Simulation summary

rhombohedral Au4Ge3 in R-3m | PBE+D3(BJ) | energy of formation: 0.1 eV/atom
orthorhombic HfSn2GeO8 in Cmm2, uniaxial strain ε = +1.5% along [100] | LDA | volume: 11 Å³/atom
rhombohedral ordered LiTa0.5Nb0.5O3 in R3, -1.5% biaxial strain parallel to (0001) | PBE | lattice constant a: 5.109 Å | lattice constant c: 14.08 Å | density: 6.005 g/cm³ | mean distance to the nearest neighbour: 1.928 Å | shortest distance from Nb to its first shell of neighbours: 1.899 Å | longest distance from Nb to its first shell of neighbours: 2.118 Å
hexagonal AlB2N3 in P63mc, +0.5% biaxial strain parallel to (0001) | PET-MAD-S 1.6 (machine-learned potential) | volume: 7 Å³/atom
rhombohedral Y2Ru3Ni in R-3m, (11-20)-plane biaxial strain: +3%, cell clamped out of plane | PBEsol | mean distance to the nearest neighbour: 2.768 Å | shortest distance from Ni to its first shell of neighbours: 2.670 Å | longest distance from Ni to its first shell of neighbours: 2.689 Å
L12 FePd3 in Pm-3m | PBEsol | net moment: 1.1 μB/atom; vs measured: saturation moment per atom 1.147 μB (experimental moment per unit cell)
lacunar spinel Mo4AlS8 in F-43m | rev-vdW-DF2 (remark: doubtful) | density of states within about 0.4 eV of the Fermi level: 0.366 states/eV per atom | spin polarisation near the Fermi level: -17.92 %
SrBaHf2O6 in P4/mmm, -0.5% uniaxial strain along [110] | LDA | calculated smallest direct gap: 3.734 eV
trigonal TaW2SnSe3S5 in P3m1, (0001)-plane biaxial strain: +2.4%, cell clamped out of plane | PBE+D3(BJ) (remark: doubtful: the result may owe much to the strain of another method's geometry) | density of states within about 0.4 eV of the Fermi level: 0.311 states/eV per atom
rhombohedral ordered Sn0.2Si0.8C in R3m | PBEsol | hole mass (harmonic mean over directions): 0.608 m_e
CrTe2, 2D sheet, uniaxial strain of +4% in the sheet plane, transverse to the shortest primitive vector, no Poisson relaxation | PBE | work function: 5.2 eV
MgAs2O6 in P42/mnm | MACE-MPA-0 (machine-learned potential) (remark: without LO-TO splitting) | top optical phonon: 793 cm-1